Simulation summary

formula, space group, case, method, remark, result, expt.
Cs2NiP2, Cmcm, -, GGA-PBE, -, atomic volume 30.6 Å3/atom, -
intermetallic NaMg14V, P-6m2, -0.8% biaxial strain in the (0001) plane, GGA-PBEsol, -, magnetic moment 0.21 Bohr magnetons per atom, -
Pb2GaSbO6, P4/mmm, -, r²SCAN, -, Hill shear modulus 95.69 GPa; Hill-averaged Young's modulus 241.8 GPa; elastic tensor component C11 314.0 GPa; elastic tensor component C12 111.5 GPa; elastic tensor component C13 108.8 GPa, -
HfSiC2, R3m, at 9 GPa, SCAN, -, atomic volume 12.5 Å3/atom, -
Zn2SeTe, R3m, -, PBE+D3, -, atomic volume 25.5 Å3/atom, -
Mg4SSe2Te, Amm2, -, HSE06@PBE, -, theoretical band gap 2.64 eV, -
yttrium boride YB6, Pm-3m, -, GGA-PBEsol, -, compression modulus 178 GPa, "bulk modulus 165.9 GPa (cubic CaB6-type, 300 K, synchrotron X-ray diffraction in diamond anvil cell)"
In2GaPAs2, Imm2, +1% biaxial strain in the (100) plane, GGA-PBE, -, strain energy 1.880 meV/atom; average in-plane stress (tensile positive) 1.150 GPa, -
bismuth iron aluminum oxide Bi2FeAlO6, P4/mmm, at 6 GPa, GGA-PBE, -, density of states within about 0.2 eV of the Fermi energy 0.305 states/eV per atom; near-E_F spin polarization -57.75 %, -
Zr3Sn3N8, R-3m, -, GGA-PBEsol, -, D_calc 6.574 g/cm³; mean nearest-neighbour distance 2.111 angstrom; a 6.404 angstrom; c-axis lattice parameter 15.82 angstrom; average distance from the Zr site to its first coordination shell 2.139 angstrom, -
molybdenum rhenium telluride MoReTe4, P-6m2, -, DFT-LDA, -, magnetic moment 0.02 Bohr magnetons per atom, -
intermetallic Mn5Co3, I4/mmm, -, GGA-PBEsol, -, D_calc 9.123 g/cm³; mean nearest-neighbour distance 2.434 angstrom; a 4.868 angstrom; c-axis lattice parameter 6.935 angstrom; mean distance between the cobalt site and the 12 closest atoms 2.440 angstrom, -
fcc Co, -, -, GGA-PBE, -, D_calc 8.989 g/cm³; mean nearest-neighbour distance 2.488 angstrom; a 3.518 angstrom; mean distance between the cobalt site and the 12 closest atoms 2.488 angstrom, "density 8.72 g/cm³ (beta, fcc, x-ray), a = 3.552 Å (fcc, 298 K, metastable phase)"
hafnium tin oxide Hf2SnO6, Immm, -, mBJ, -, theoretical band gap 3.98 eV, -
platinum nickel germanide PtNiGe, Pm, +1% uniaxial strain along [001], GGA-PBEsol, -, maximum distance from Pt to its first-shell neighbors 3.037 angstrom; mean transverse normal strain -0.433 %, -
ZrMoCN, P3m1, -, GGA-PBEsol, -, atomic volume 11.3 Å3/atom, -
β-Ca3Al2N4, -, +1% uniaxial strain along [001], HSE06@PBE, -, theoretical band gap 4.04 eV, -
manganese sulfide MnS, I-4m2, -, PBE+U, -, magnetic moment 0.00 Bohr magnetons per atom, -
TiSi3O8, R-3m, -2.25% biaxial strain in the (11-20) plane, GGA-PBEsol, -, atomic volume 18.4 Å3/atom, -
cadmium magnesium selenide Cd7MgSe8, P3m1, -, PET-OMat-S (machine-learned potential), without LO-TO splitting, top zone-centre optical mode 282 cm-1, -
niobium tungsten sulfide NbW3S8, P-6m2, at 1.5 GPa, PBE+D3(BJ), -, a 3.174 angstrom; c-axis lattice parameter 23.68 angstrom; D_calc 7.239 g/cm³; mean nearest-neighbour distance 2.415 angstrom; min. W–1NN distance 2.408 angstrom; maximum distance from W to its first-shell neighbors 2.409 angstrom, -
molybdenum nitride MoN, P63/mmc, "-2.4% biaxial strain in the (0001) plane, other dimensions held", r²SCAN, -, lowest zone-center optical phonon frequency (negative if imaginary) 124.0 cm-1, -
CdHgZn2Te4, I-4, +0.75% uniaxial strain along [110], GGA-PBEsol, -, a 6.320 angstrom; c-axis lattice parameter 12.43 angstrom; D_calc 6.381 g/cm³; mean nearest-neighbour distance 2.678 angstrom; min. Zn–1NN distance 2.633 angstrom; maximum distance from Zn to its first-shell neighbors 2.637 angstrom, -
Rb2MoO4, C2/m, "+2.25% uniaxial strain along [100], other dimensions held", PBEsol0, doubtful: it includes the strain energy of another functional's geometry, strain energy 1.695 meV/atom, -